Simulation summary

With GFN1-xTB (tight binding), we obtain for As₃Ga₇P₄ in R3 (+0.5% equibiaxial strain in (0001)) a mean atomic volume of 23.2 Å³/atom.
With SevenNet-l3i5 (machine-learned potential), we obtain for Ga3B2N5 in I-4m2 (+1.5% shear strain between [001] and [110]) an E(ε) − E(0) of 0.974 meV/atom and a shear component of the stress tensor of 2.267 GPa.
Calculations on AlB3N4 in Pmm2 (at 1.5 GPa) with PBE+D3(BJ) yield a mean atomic volume of 9.5 Å³/atom.
With PBEsol, we obtain for a nanosheet of BCOSc (lattice fixed to that of InBCO) a calculated minimum direct band gap of 0.389 eV.
With PBEsol, we obtain for AgAuO₄Sc₂ in P-6m2 (remark: without LO-TO splitting) a highest-frequency Γ mode without LO–TO splitting of 681 cm^-1.
Calculations on Cs2MoCdF6 in Fm-3m with PBE yield an electronic DOS in a window of about ±0.2 eV centered on the Fermi energy of 0.766 states/eV per atom, a spin polarization ratio near the Fermi energy of 100 %, an elastic constant C11 of 20.69 GPa, an elastic constant C12 of 8.34 GPa and an elastic constant C44 of -2.81 GPa.
When unstrained BaO3Ti (P4mm) is measured, the volume is 12.86 Å³/atom (diffraction). Calculations on tetragonal BaO₃Ti (-1% strain applied along the [001] axis) with rigid-ion Morse (force field) (remark: doubtful) yield a mean atomic volume of 12.8 Å³/atom.
Calculations on a nanosheet of BN (+1.5% in-plane biaxial strain) with WC yield a calculated minimum direct band gap of 4.549 eV.
Calculations on Co₃PtSi₄ in P4mm with PBEsol yield a net magnetization of 0.14 μB per atom.
Calculations on CuSbTe₂ in P-4m2 with SevenNet-0 (machine-learned potential) yield a Voigt–Reuss–Hill shear modulus of 4.03 GPa, a Young's modulus (Voigt–Reuss–Hill average) of 11.71 GPa, an elastic constant C11 of 50.88 GPa, an elastic constant C12 of 31.63 GPa, an elastic constant C13 of 40.75 GPa and an elastic constant C33 of 56.38 GPa.
With PBEsol, we obtain for CaCo₄Si₄Zr in C2/m (-0.75% strain applied along the [010] axis) an E(ε) − E(0) of 0.569 meV/atom and a uniaxial stress (+ tensile, − compressive) of -1.557 GPa.
With EAM (force field), we obtain for Au₂CoCu in C2/m (-1% equibiaxial strain in (100)) an E(ε) − E(0) of 2.296 meV/atom and a mean in-plane stress σ∥ (positive = tensile) of -2.618 GPa.
Experiment gives unstrained BaRuO3 (R-3m) a volume of 13.78 Å³/atom (diffraction). With PBEsol, we obtain for 4H-BaRuO3 in P63/mmc (+1% biaxial strain in the (0001) plane) a mean atomic volume of 13.3 Å³/atom.
With GLLB-SC, we obtain for ordered Mg₀.₂₅Cd₀.₅Zn₀.₂₅Te in Cm (+2% equibiaxial strain in (001)) a calculated minimum direct band gap of 1.665 eV.
With PBEsol, we obtain for Li2NbBiO6 in R3 (-1.6% uniaxial strain along [1-100]) a mean atomic volume of 11.7 Å³/atom.
With PBE, we obtain for ordered ScIn₀.₅Ga₀.₅O₃ in P-3m1 (-1.5% strain applied along the [0001] axis) an E(ε) − E(0) of 2.116 meV/atom and a uniaxial stress (+ tensile, − compressive) of -3.308 GPa.